LDA predicts that 4H-Au (remark: doubtful) has an average Fermi velocity of 12.26 10⁵ m/s.
LDA predicts that rhombohedral KAsF6 has an incompressibility of 37 GPa.
MACE-MPA-0 (machine-learned potential) predicts that Ti5NbC3N3 (P3m1) has a lowest optical-branch frequency at the BZ center (negative for an imaginary mode) of 103.2 cm-1.
revTPSS predicts that rhombohedral C1 Hf2 N4 Ti3 (R3m) (+2.25% shear deformation between [0001] and [1-100]) has a density of electronic states g(E) within roughly 0.2 eV on either side of the Fermi level of 0.346 states/eV per atom.
PBEsol gives H2CdGeO4 (Pm) (-1% biaxial strain in the (001) plane) a longest center-to-vertex distance in the H coordination polyhedron of 1.104 Å and an εzz (z normal to the (001) plane) of 0.787 %.
MACE-MPA-0+D3(BJ) (machine-learned potential) gives monoclinic O3 Pb1 Zn1 (C2/m) a ΔEf of -1.23 eV per atom.
LDA predicts that alpha-cristobalite SiO2 (P41212) has a V/N of 13.8 Å^3/atom. In experiments on it, the volume is 14.27 Å³/atom (diffraction).
rev-vdW-DF2 gives tetragonal Mo1 N5 Nb1 Ti3 (I4mm) (in the HfTi3NbN5 lattice) a density of electronic states g(E) within roughly 0.2 eV on either side of the Fermi level of 0.512 states/eV per atom.
r2SCAN+D3(BJ) predicts that Cd3Al2Sn3C2 (P-6m2) (at 3 GPa) has a density of electronic states g(E) within roughly 0.2 eV on either side of the Fermi level of 0.399 states/eV per atom.
PBEsol gives orthorhombic Hf1 Si8 V3 (Amm2) (uniaxial strain ∥ [001]: +1.5%) a lattice constant a of 7.095 Å, a lattice constant b of 3.464 Å, a cell length c of 13.32 Å, a crystal density of 5.643 g/cm³, an avg. NN distance rNN of 2.459 Å and a shortest Hf–X distance (X in the first shell) of 2.635 Å.
PBE gives cubic B6 Ru21 V2 (Fm-3m) a ΔEf of -0.13 eV per atom.
PBEsol gives a sheet of Cl6 Mn1 Ti1 a calculated energy gap of 0.60 eV.
PBE gives hexagonal Mo1 N1 (P63/mmc) (+1.5% shear deformation between [11-20] and [1-100]) an avg. NN distance rNN of 2.161 Å, a shortest N–X distance (X in the first shell) of 2.144 Å and a longest center-to-vertex distance in the N coordination polyhedron of 2.218 Å.
HSE06@PBE predicts that rhombohedral Cd1 S1 Se1 Sn1 (R3m) has a calculated lowest direct bandgap of 1.675 eV.
r2SCAN predicts that orthorhombic Nb2 O5 (Pbam) (uniaxial strain ∥ [010]: +0.5%) has an ε(0) of 19.6. In experiments on unstrained Nb2 O5 (amorphous), the static permittivity is 40.
PBEsol gives a sheet of Hf1 S2 Te1 (remark: doubtful) a density of electronic states g(E) within roughly 0.2 eV on either side of the Fermi level of 0.060 states/eV per atom.